Simulation summary

MoO3 (P4/nmm) / MACE-MPA-0 (machine-learned potential) / V/N: 14.8 Å³/atom [measured: MoO3 (Pnma): volume = 12.69 Å³/atom (diffraction)]
Ga₃Al₃As₅P (No. 8) / DFT-PBEsol / V/N: 22.4 Å³/atom
HfSSe (No. 156) / PET-MAD-S 1.6+D3(BJ) (machine-learned potential) / V/N: 23.6 Å³/atom
Sb2S3 (C2/m) / PET-OMAD-S+D3(BJ) (machine-learned potential) (remark: doubtful: it relaxed to a cell whose proportions differ from the given one's by over 8%) / V/N: 21.8 Å³/atom [measured: Sb2S3 (Pnma): volume = 24.33 Å³/atom (225 K, diffraction)]